Calculations on AlNi2 [Cmc21, #36] (at p = 2.5 GPa) with EAM (force field) yield a lowest optical-branch frequency at the BZ center (negative for an imaginary mode) of 78.20 1/cm.
Calculations on Ca3Si5 [P-62m] with PBEsol yield a volume of 21 Å³/atom.
Calculations on InRbS2 [I4/mcm, #140] with PBEsol yield a me* of 0.27 m₀.
Calculations on A15 IrV3 (+3% [001] uniaxial strain) with SevenNet-0 (machine-learned potential) yield an E_strained − E_unstrained of 1.555 meV atom⁻¹ and a σ (uniaxial, tension positive) of 1.461 GPa.
Calculations on Al4As3Ga2Sb3 [Pmm2, #25] with revTPSS yield a me* of 0.15 m₀.
With PET-OMAD-S (machine-learned potential), we obtain for Ca2MgNSb [P4/mmm] an elastic stiffness constant C44 of 68.94 GPa, a Poisson's ratio (Voigt–Reuss–Hill average) of 0.180, a longitudinal sound velocity vl (polycrystalline) of 5.957 km s⁻¹, a S-wave velocity of the polycrystalline material of 3.722 km s⁻¹ and a ΘD (elastic) of 448.4 K.
With PBEsol, we obtain for HgAl2 [Fm-3m] a volume of 20 Å³/atom.
Calculations on Ge2SSnTe2 [P3m1, #156] with PET-OMAD-S (machine-learned potential) yield a bulk modulus of 40 GPa.
Calculations on HfZrSi2O8 [I-4] (-2.4% biaxial strain in the (001) plane) with PBEsol (remark: without LO-TO splitting) yield a highest Γ-point phonon frequency of 919 1/cm. Measurements on unstrained HfZrSi2O8 (alloy, I41/amd) find a highest zone-centre phonon of 1014 cm⁻¹ (Raman spectroscopy).
Calculations on Al2Ga3N6Y [P-4m2, #115] (at the lattice parameters of ScGa3Al2N6) with HSE06+BSE yield an index of refraction at 589 nm (excitons included) of 2.455.
Calculations on AsIn3PSb [Cm, #8] with PBEsol yield a lowest optical-branch frequency at the BZ center (negative for an imaginary mode) of 29.02 1/cm.
With r2SCAN, we obtain for Ga6PdY [P4/mmm, #123] (remark: without LO-TO splitting) a highest Γ-point phonon frequency of 274 1/cm.
Calculations on InSr2 [I4/mmm, #139] with PBEsol (remark: without LO-TO splitting) yield a highest Γ-point phonon frequency of 108 1/cm.
Calculations on Y2TiAl9 [P-3m1] with PBEsol yield a formation energy per atom of -0.4 eV/atom.
With r2SCAN, we obtain for Ru3Ti2Zr [P4/mmm, #123] (remark: without LO-TO splitting) a highest Γ-point phonon frequency of 352 1/cm.
With DD-r²SCANH, we obtain for AgO2Sb [Pnma, #62] a calculated Eg^dir of 2.507 eV.
With PBEsol, we obtain for GeSi [P3m1, #156] a lowest optical-branch frequency at the BZ center (negative for an imaginary mode) of 56.84 1/cm.
With PBEsol, we obtain for BaOSeZn [P3m1, #156] (at the lattice parameters of BaZnOTe) a calculated Eg^dir of 1.463 eV.
Calculations on Al3Pt2 [I4/mmm, #139] (at the lattice parameters of Ru2Al3) with r2SCAN yield a c-axis resistivity–mean free path product of 15.37 10⁻¹⁶ Ω m².
With HSE06, we obtain for BaNiRhGe2 [I-4m2] (remark: doubtful: it includes the strain energy of another functional's geometry) a formation energy per atom of -0.6 eV/atom.
Calculations on ZnSnN2 [R-3m] with PBEsol yield a formation energy per atom of 0.2 eV/atom.
Calculations on GaSb3SeTe5 [Pm, #6] with rev-vdW-DF2 yield a formation energy per atom of -0.2 eV/atom.
With AM05, we obtain for CaSrZn [P4/nmm, #129] a formation energy per atom of -0.1 eV/atom.
Calculations on RhSn2 [Fm-3m, #225] (+2% biaxial strain parallel to (001), zero out-of-plane strain) with PBEsol yield a lowest optical-branch frequency at the BZ center (negative for an imaginary mode) of 127.8 1/cm.
With HSE06, we obtain for LuO8V2Y [I-4, #82] an elastic stiffness constant C13 of 103.2 GPa, an elastic stiffness constant C33 of 222.1 GPa, an elastic stiffness constant C44 of 61.05 GPa, a Poisson's ratio (Voigt–Reuss–Hill average) of 0.315, a longitudinal sound velocity vl (polycrystalline) of 6.441 km s⁻¹ and a S-wave velocity of the polycrystalline material of 3.349 km s⁻¹.
With r2SCAN, we obtain for LiTaO3 [P-1] a relative permittivity εr (electronic contribution, averaged over directions) of 3.608 and a static refractive index n(0) averaged over directions of 1.899. As measured, LiTaO3 (R3c) has an electronic permittivity of 4.73 (single crystal, at 500 nm, in the basal plane, square of index near 500 nm, not long-wavelength limit) and a refractive index of 2.175 (single crystal, at 589 nm).
With PBEsol, we obtain for Ag2O4SiZn [I-4, #82] a lowest optical-branch frequency at the BZ center (negative for an imaginary mode) of 29.41 1/cm.
With PBEsol, we obtain for marcasite-type NiSe2 an average DOS within approximately ±0.2 eV of the Fermi level of 0.591 states/eV per atom.
With HSE06, we obtain for BaCu2GeSe4 [I222, #23] ((001) plane strained biaxially by +1.5%) a calculated Eg^dir of 1.341 eV, an E_strained − E_unstrained of 2.392 meV atom⁻¹ and a mean biaxial stress (tension positive) of 0.961 GPa. Experimentally, unstrained BaCu2GeSe4 (P3121) has a band gap of 1.88 eV (powder).
Calculations on C2F2NaO6Rb5 [Pm, #6] with PBEsol (remark: without LO-TO splitting) yield a highest Γ-point phonon frequency of 1418 1/cm.
With HSE06, we obtain for Cd5MgS4Se2 [P-3m1, #164] a formation energy per atom of -0.8 eV/atom.
With r²SCAN+rVV10, we obtain for Mg2Se3TeZn2 [R3m, #160] a formation energy per atom of -1.0 eV/atom.